DFT results

## tetragonal Tl2HgGeTe4 (001) (space group I-42m, No. 121), 10.5 Å thin film
GGA-PBEsol results
vacuum work function: 4.89 eV

## rhombohedral ordered MgSe0.5Te0.5 (11-20) (space group R3m, No. 160), 10.9 Å thin film
HSE results
nearest-neighbor distance averaged over all atoms: 2.590 Å
film thickness (nucleus to nucleus): 9.458 Å
minimum nearest-neighbour distance: 2.489 Å

## AlGaSiO5 (space group Cmc21)
r²SCAN results
mean high-frequency relative permittivity: 3.206
isotropically averaged refractive index n(λ → ∞): 1.790

## orthorhombic cadmium zinc selenide (Cd2ZnSe3) (space group Cmc21, No. 36), (110) surface, 4.1 Å thin film
GAM results
IP: 5.84 eV

## tetragonal ordered AlP0.5As0.5 (110) (space group I-42d, No. 122), 9.8 Å thin film
MACE-MPA-0 (machine-learned potential) results
surface energy γ: 0.75 J/m²

## rhombohedral ordered Ag3In0.5Al0.5 (space group R-3, No. 148)
GGA-PBEsol results
density of states within about 0.2 eV of the Fermi energy: 0.235 states/eV per atom

## Nb3WAl2C2 (space group P3m1), neutral W interstitial, 32-atom cell, from the pure elements
r²SCAN results
formation energy: 3.31 eV

## orthorhombic scandium indium nitride (Sc2InN3) (space group Pmmn, No. 59), (010) surface, 9.1 Å thin film
HSE12 results
calculated bandgap energy: 2.55 eV

## triclinic antimony phosphide (space group P-1, No. 2), 2D sheet, number of layers: 1
r2SCAN+D3(BJ) results
cleavage energy: 0.43 J/m²

## orthorhombic Sr-La-Au compound SrLa5Au6 (space group Cmmm, No. 65)
MACE-MPA-0 (machine-learned potential) results
V/N: 27.2 Å3/atom

## trigonal Hf4SnS7Se3 (space group P3m1, No. 156), Zr-for-Hf substitution (Zr_Hf) (site 3 of 4), substituted fraction x = 1/12
r2SCAN+rVV10 results
substitution energy E_sub: -0.01 eV

## tetragonal Nb-Ni compound NbNi (110) (space group P4/mmm, No. 123), 5.7 Å thin film
LDA results
density of states within about 0.2 eV of the Fermi energy: 1.023 states/eV per atom

## monoclinic In3Al2AsSb4 (100) (space group C2, No. 5), 14.9 Å thin film
HISS results
E_vac − E_CBM: 3.89 eV

## BaCrS2 (space group P4/nmm), Al substituting for Cr, 1 in 8
MACE-MPA-0 (machine-learned potential) results
substitution energy E_sub: -0.63 eV

## trigonal niobium selenide (Nb2Se3) (space group P3m1, No. 156)
r²SCAN results
calculated bandgap energy: 0.00 eV
lab value: Nb2Se3 (P21/m): band gap 0 eV (a metal, no gap)

## orthorhombic zirconium niobium carbide (ZrNb2C2) (space group Immm, No. 71), (100) surface, 8.1 Å thin film
BEEF-vdW results
vacuum work function: 3.66 eV